First-principles data

At the r2SCAN meta-GGA level, AlTi3Sn7SbO16 in C2/m, no. 12 shows a volume per atom of 15.0 Å³/atom.
According to r2SCAN meta-GGA, Ca2YMg2Ge2O8(AsO4) in I41/acd, no. 142 has a mass density of 4.46 g/cm^3, an E_hull (compound itself excluded from the hull) of -10 meV atom⁻¹ and a cohesive energy of 5.50 eV per atom.
At the HSE06 hybrid DFT level, PtSbI in P-1 shows a calculated Eg of 0.26 eV.
At the r2SCAN meta-GGA level, Ti2Fe3Sb2 in R3m, no. 160 shows a total magnetic moment per atom of 0.00 μB per atom.
According to a hydrogen-like model (on r2SCAN+rVV10's band mass), Hf_Ga in Ga7As3O18 in P-1, no. 2 (remark: a hydrogen-like estimate) has a hafnium donor binding energy below the conduction band edge with the HSE06 hybrid functional of 0.02 eV and a HSE06 ionization energy of the deepest defect level, measured from the nearer band edge of 0.02 eV.
At the r2SCAN meta-GGA level, CdZn3Te4 in I-42m, no. 121 shows an incompressibility of 47 GPa.
At the HSE06, on the structure from r2SCAN, of the electrons alone, at long wavelengths level, Gd2MgHfO6 in Ibca, no. 73 shows an optical birefringence of 0.034 and a refractive index n of 1.910.
According to r2SCAN meta-GGA, HgZnBe2Te4 in I-4, no. 82 has a mass density of 6.15 g/cm^3, an E_hull (compound itself excluded from the hull) of 19 meV atom⁻¹ and a cohesive energy of 2.73 eV per atom.
According to PBEsol ΔSCF, scaled to measurement, Sr3Ta2O8 in C2/c, no. 15 has an estimated energy of the first Ce³⁺ 4f–5d absorption band of 3.18 eV.
At the r2SCAN+rVV10 level, the (001) Er2NiRhSb2 surface in P-4m2, no. 115 (spin polarization neglected) shows a surface energy per unit area of 1.38 J m-2.
According to BEEF-vdW, on RPBE's structures, the (010) surface of Cu5Au4Si in Cmmm (slab: large) has a H adsorption energy (BEEF-vdW) of 0.27 eV, an O adsorption energy (BEEF-vdW) of 2.39 eV and a BEEF-vdW adsorption energy difference (H minus O) of -2.12 eV.
According to the study of a defect (r2SCAN, against HSE06's band edges), Zr_Nb in sulvanite copper niobium sulfide in P-43m, no. 215 has an E_f(defect) at EF = (EV + EC)/2 for the most favorable chemical potentials of 0.69 eV.
According to HSE06 hybrid DFT, Cd16Ga15SbO16N16 in P1 has a calculated Eg of 0.00 eV.
At the r2SCAN meta-GGA level, the (010) Ga16Sn7GeO40 surface in Pmm2, no. 25 shows a surface energy per unit area of 1.09 J m-2.
At the r2SCAN meta-GGA level, Hg4Hf5N4 in R-3m shows an incompressibility of 117 GPa.
At the r2SCAN meta-GGA level, ThAuIn in F-43m, no. 216 shows a volume per atom of 27.3 Å³/atom.
According to r2SCAN meta-GGA, the (10-12) FeTa2N3 surface in P63/mmc, no. 194 has a vacuum work function of 4.57 eV.
According to r2SCAN meta-GGA, Al2ZrO5 in Cmcm, no. 63 has a mass density of 4.20 g/cm^3, an E_hull (compound itself excluded from the hull) of 109 meV atom⁻¹ and a cohesive energy of 6.74 eV per atom.
At the HSE06 hybrid DFT level, SnSbSe2I in P321, no. 150 shows a calculated Eg of 1.10 eV.
According to HSE06 hybrid DFT, Bi16GeSi11O47(O2) in P1, no. 1 has a heat of formation of -1.94 eV per atom.
At the r2SCAN, against HSE06's band edges level, interstitial H in SrPo in Fm-3m shows a depth of the donor charge transition level from the CBM of 1.32 eV, an acceptor ionization energy of 0.95 eV, an ionisation energy of the defect's deepest level with respect to the closer band edge of 0.95 eV and a formation energy of interstitial H⁺ with the Fermi level at the valence band maximum of 1.20 eV.
At the r2SCAN meta-GGA level, GdHfTaO6 in P21/c shows a mass density of 8.94 g/cm^3.
According to r2SCAN meta-GGA, Rb2NbO3 in C2/m, no. 12 has an incompressibility of 53 GPa.
At the RPA, on RPBE's structures level, the (001) ZrIr2Zn surface in Cmcm, no. 63 shows a CO adsorption energy (RPA) of -1.79 eV.